{"formula": "ordered In0.6Ga0.2Al0.2N", "sg": "R3m, no. 160", "xc": "BLYP", "calculated lowest direct band-gap energy E_dir [eV]": 0.243}
{"formula": "carbon dioxide", "sg": "C2/c, no. 15", "xc": "PBE0@PBE", "calculated lowest direct band-gap energy E_dir [eV]": 10.36}
{"formula": "calcite-type scandium borate", "sg": "R-3c, no. 167", "case": "[0001]–[1-100] shear strain: +3.6%", "xc": "GW (G₀W₀@PBE)", "calculated lowest direct band-gap energy E_dir [eV]": 6.994}
{"formula": "ordered GaP0.5As0.5", "sg": "P-4m2, no. 115", "case": "[110]–[001] shear strain: +1.5%", "xc": "GW (G₀W₀@PBEsol)", "calculated lowest direct band-gap energy E_dir [eV]": 1.454, "experimental value": "GaP0.5As0.5 (alloy, F-43m): smallest direct gap = 2.04 eV (polycrystal, 1e+17 carriers per cm³, 300 K, electroreflectance)"}
{"formula": "SrSn3O4", "sg": "Cm, no. 8", "case": "in the unit cell of BaSn3O4", "xc": "vdW-DF-cx", "calculated lowest direct band-gap energy E_dir [eV]": 0.814}
{"formula": "AlGaSb2", "sg": "P3m1", "xc": "LDA", "calculated lowest direct band-gap energy E_dir [eV]": 0.223}
{"formula": "glaserite-type Na2BaMgP2O8", "sg": "P-3m1, no. 164", "xc": "HSE06@PBE", "calculated lowest direct band-gap energy E_dir [eV]": 6.894}
{"formula": "ordered AlP0.5Sb0.5", "sg": "R3m, no. 160", "case": "at a pressure of 8 GPa", "xc": "LDA", "remark": "doubtful: the gap is so narrow that the bands may be crossed or inverted", "calculated lowest direct band-gap energy E_dir [eV]": 0.665}
{"formula": "Ba2LaNbO6", "sg": "Fm-3m, no. 225", "xc": "HSEsol", "calculated lowest direct band-gap energy E_dir [eV]": 4.394}
{"formula": "zinc-blende ZnS", "sg": "F-43m", "xc": "PBE", "calculated lowest direct band-gap energy E_dir [eV]": 2.006, "experimental value": "band gap = 3.7 eV (sphalerite, 0 K)"}
{"formula": "ordered W0.5Mo0.5Se2", "sg": "P-6m2, no. 187", "xc": "PBE", "calculated lowest direct band-gap energy E_dir [eV]": 1.291, "experimental value": "W0.5Mo0.5Se2 (alloy, P63/mmc): smallest direct gap = 1.56 eV (optical absorption at room temperature)"}
{"formula": "titanium orthosilicate", "sg": "Cmmm, no. 65", "case": "+1.6% strain applied along the [100] axis", "xc": "HSE06", "calculated lowest direct band-gap energy E_dir [eV]": 2.659}
{"formula": "NaBaZrBiO6", "sg": "F-43m, no. 216", "xc": "HSE06@PBE", "calculated lowest direct band-gap energy E_dir [eV]": 3.195}
{"formula": "Al2B2N3P", "sg": "Pmm2, no. 25", "xc": "GW (G₀W₀@PBE)", "calculated lowest direct band-gap energy E_dir [eV]": 2.932}
{"formula": "TiHf2O6", "sg": "C222, no. 21", "case": "[100]–[010] shear strain: +2.4%", "xc": "HSEsol", "calculated lowest direct band-gap energy E_dir [eV]": 6.119}
{"formula": "Sn2SiGe7C10", "sg": "C2", "case": "+0.75% shear strain between [100] and [001]", "xc": "GFN1-xTB (tight binding)", "calculated lowest direct band-gap energy E_dir [eV]": 2.390}
{"formula": "ordered Ge0.375Si0.625", "sg": "R3m, no. 160", "xc": "HSE06", "calculated lowest direct band-gap energy E_dir [eV]": 1.562}
{"formula": "Sb2SeTe2", "sg": "C2/m, no. 12", "xc": "HSE03", "calculated lowest direct band-gap energy E_dir [eV]": 0.199, "experimental value": "Sb2SeTe2 (R-3m): band gap = 0.34 eV (296 K, optical transmission)"}
{"formula": "SrPbHf2O6", "sg": "Pmm2, no. 25", "case": "(001) plane strained biaxially by +3%, remaining dimensions unchanged", "xc": "LDA", "calculated lowest direct band-gap energy E_dir [eV]": 2.914}
{"formula": "ordered In0.5Ga0.5N", "sg": "P3m1, no. 156", "xc": "HSE06@PBE", "calculated lowest direct band-gap energy E_dir [eV]": 1.258, "experimental value": "In0.5Ga0.5N (alloy, wurtzite, P63mc): band gap = 1.75 eV (film, 295 K, optical absorption)"}
{"formula": "IGZO", "sg": "R3m, no. 160", "xc": "rSCAN", "calculated lowest direct band-gap energy E_dir [eV]": 1.729, "experimental value": "InGaZnO4 (R-3m): band gap = 3.5 eV (single crystal)"}
{"formula": "ordered Mg2Ge0.5Si0.5O4", "sg": "P3m1, no. 156", "xc": "PBEsol", "calculated lowest direct band-gap energy E_dir [eV]": 3.908}
{"formula": "cadmium sulfide", "sg": "P63mc, no. 186", "case": "(10-10) in-plane biaxial strain of -0.5%", "xc": "LDA", "calculated lowest direct band-gap energy E_dir [eV]": 0.890, "experimental value": "unstrained CdS (cubic, F-43m): band gap = 2.5 eV (298 K)"}
{"formula": "Mg2STe", "sg": "R3m", "xc": "HSE06@PBE", "calculated lowest direct band-gap energy E_dir [eV]": 2.228}